Computed values

DFT-r2SCAN predicts that Ra$_{4}$SrUO$_{8}$ in P-1 has an atomic volume of 20.2 Å³/atom. DFT-PBE predicts that Ti3Fe3BeSi2 in P-62m has an atomic volume of 12.4 Å³/atom. r2SCAN+rVV10 predicts that CsAgTe in P63/mmc has a K$_{0}$ of 28 GPa. r2SCAN+rVV10 predicts that Rb$_{2}$MgNiCl$_{6}$ in P-3m1 has an atomic volume of 24.8 Å³/atom. DFT-HSE06 gives SrCaAsCl in R-3m a calculated minimum direct band gap of 1.90 eV. DFT-r2SCAN gives Hf$_{2}$MoRe$_{3}$ in Ama2 an atomic volume of 17.3 Å³/atom. In the lab, CoF3 (rhombohedral VF3 type, R-3c) shows an ordered moment of 4.4 μB (for Co, neutron diffraction). r2SCAN+rVV10 gives CoF$_{3}$ (cobaltic fluoride) in Fd-3m a maximum local moment m$_{max}$ of 3.04 Bohr magnetons, a magnetic polarization J of 0.18 T and a lowest energy among non-FM spin configurations, referenced to FM of -124 meV per magnetic atom. r2SCAN+rVV10 gives CsBiTe4 in P4/nbm a formation energy from the elements of -0.45 eV per atom. DFT-r2SCAN gives CsKSn$_{2}$F$_{6}$ in Fm-3m a mass density of 4.18 g/cm³, a formation energy ΔE$_{cp}$ relative to the most competing phases of 181 meV/atom and an energy of cohesion of 3.86 eV per atom. As measured, BaThO3 (phase not stated) has a density of 7.66 g/cm³ (given as specific gravity). DFT-r2SCAN predicts that BaThO3 in Cmcm has a mass density of 7.61 g/cm³, a formation energy ΔE$_{cp}$ relative to the most competing phases of 94 meV/atom and an energy of cohesion of 6.84 eV per atom. r2SCAN+rVV10 gives Ba$_{3}$Ag$_{2}$C$_{6}$S$_{4}$ in R32 an atomic volume of 19.8 Å³/atom. DFT-r2SCAN gives Pb$_{3}$Br$_{2}$F$_{4}$ in I4/mmm a formation energy from the elements of -2.09 eV per atom. Experiment gives SrPt2 (Fd-3m) a density of 13.65 g/cm³ (Cu2Mg type (C15)). DFT-r2SCAN gives SrPt2 in Fd-3m a mass density of 13.27 g/cm³, an energy of cohesion of 5.33 eV per atom and a DOS at E$_{F}$ of 0.67 per eV per atom. r2SCAN+U+rVV10 gives WMoCl$_{4}$ in Cm a maximum local moment m$_{max}$ of 2.39 Bohr magnetons and a magnetic polarization J of 0.00 T. DFT-r2SCAN gives CuNiO$_{2}$ in I4$_{1}$/amd a maximum local moment m$_{max}$ of 1.55 Bohr magnetons and a magnetic polarization J of 0.00 T. DFT-HSE06 predicts that Ra$_{2}$ZnWO$_{6}$ in Fm-3m has a calculated minimum direct band gap of 4.54 eV. DFT-r2SCAN predicts that YCd$_{2}$ in P-3m1 has a net magnetic moment μ of 0.00 Bohr magnetons per atom. In the lab, Al2O3 (R-3c) shows a density of 3.98 g/cm³ (sapphire, 293 K) and a cohesive energy of 3052 kJ/mol, or 6.326 eV per atom (α, 0 K, from formation enthalpies). DFT-r2SCAN gives alpha-Al2O3 in R-3c a mass density of 3.99 g/cm³, a formation energy ΔE$_{cp}$ relative to the most competing phases of -314 meV/atom and an energy of cohesion of 6.45 eV per atom. r2SCAN+rVV10 predicts that TlCrS$_{2}$ in P-3m1 has a formation energy from the elements of -0.85 eV per atom. DFT-r2SCAN predicts that KReO2(CN)2 in P4/mmm has a net magnetic moment μ of 0.00 Bohr magnetons per atom. DFT-r2SCAN predicts that Sr4FeSe5 in P4/nmm has a net magnetic moment μ of 0.00 Bohr magnetons per atom. Experiment gives Li2Se (Fm-3m) a volume of 18.05 Å³/atom (diffraction). DFT-r2SCAN gives Li2Se in Pnma an atomic volume of 16.7 Å³/atom. r2SCAN+rVV10 predicts that CuAu-ordered Ga$_{2}$SbAs in P-4m2 has an atomic volume of 25.4 Å³/atom. DFT-r2SCAN predicts that Ag2ScVS4 in Pmma has a net magnetic moment μ of 0.00 Bohr magnetons per atom.